Simulation summary

crystal; space group; system; method; remark; cell volume per atom [Å³ per atom]; experimental value
Mg2Pb5Se2Te5; R3m, rhombohedral; -; r²SCAN; -; 39.7; -
SnBiS; C2/m, monoclinic; at 3 GPa; rev-vdW-DF2; -; 27.7; -
orthorhombic silicon(IV) sulfide; -; -4.5% biaxial strain parallel to (010); SevenNet-0+D3(BJ) (machine-learned potential); -; 22.6; unstrained SiS2 (Ibam): volume = 24.96 Å³/atom (diffraction)
ordered Mg0.5Zn0.5In2Se4; R3m, rhombohedral; -; HSE06; -; 25.6; -
BaIrRh2In4; R-3m, rhombohedral; +3% biaxial strain parallel to (11-20); PET-OMAD-S (machine-learned potential); -; 22.9; -
NiIr2Se4; C2/m, monoclinic; -; PBEsol; -; 17.7; -
IrPd2NiSi4; Pm, monoclinic; -; r²SCAN; -; 14.0; -
SnZnSe2; P3m1, trigonal; -; rev-vdW-DF2; -; 27.9; -
Ba3La3YO9; R3, rhombohedral; -; PBEsol; -; 18.7; -
Li5HCl4; I4/mmm, tetragonal; uniaxial strain ∥ [110]: -1%; PBEsol; -; 15.0; -
fluorite-type americium(IV) oxide; -; -; HSE12; -; 12.9; volume = 12.95 Å³/atom (diffraction)
Pb4SnSeTe4; I4/mmm, tetragonal; -; GFN1-xTB (tight binding); -; 28.5; -
TiPtSi; P-62m, hexagonal; -; r²SCAN; -; 14.8; -
TiRhCoGe; R3m, rhombohedral; -1.6% biaxial strain parallel to (0001); SevenNet-l3i5 (machine-learned potential); -; 13.4; -
γ-MoC; P-6m2; -; r²SCAN+rVV10; -; 10.3; -
BaTiRuO6; P312, trigonal; -; PBEsol; -; 14.5; -
Nb2PtLi3; Pmm2, orthorhombic; -; PET-OMat-S (machine-learned potential); doubtful: it relaxed to a cell whose proportions differ from the given one's by over 8%; 16.3; -
Ru3Ir; Pmm2; -; MACE-MPA-0 (machine-learned potential); -; 14.0; -
CaVCrB6; Imm2, orthorhombic; +0.8% biaxial strain parallel to (001); PET-OMAD-S (machine-learned potential); -; 9.4; -
C15 PuNi2; Fd-3m, cubic; -; HSE06; doubtful; 15.4; volume = 15.29 Å³/atom (diffraction)
beta-W-type Nb3In; -; uniaxial strain ∥ [110]: +0.75%; PBEsol; -; 18.1; unstrained Nb3In (Pm-3n): volume = 18.64 Å³/atom (diffraction)
Y2AlCo3; R-3m; -; MS2; -; 15.6; -
TiNb2Ru4Al; R-3m, rhombohedral; -; SevenNet-0 (machine-learned potential); -; 15.2; -
36H-carborundum; -; uniaxial strain ∥ [0001]: +3%; r²SCAN; -; 10.6; unstrained SiC (P3m1): volume = 10.33 Å³/atom (diffraction)
potassium hexafluorotantalate(V); R-3m, rhombohedral; -; r²SCAN; -; 16.6; -
C8H8N2O2; C2/c, monoclinic; at 3 GPa; r²SCAN+D3(BJ); -; 7.8; C8H8N2O2 (C2/c) at ambient pressure: volume = 9.38 Å³/atom (133 K, diffraction)
SrCaZrVO6; F-43m, cubic; -; PBEsol; -; 12.3; -
AlPb2TaO6; Fm-3m; -; r²SCAN; -; 12.1; -
ordered Si0.5Ge0.5O2; Cmmm, orthorhombic; -; SCAN; -; 8.6; -
Na2LiWO3Cl3; R3, rhombohedral; -; r²SCAN; -; 16.9; -
Ta3Co5; Cmmm, orthorhombic; at 4 GPa; MACE-MPA-0 (machine-learned potential); -; 13.0; -
ordered Sn0.2Ge0.7Si0.1; Cm, monoclinic; -; PBEsol; -; 24.6; -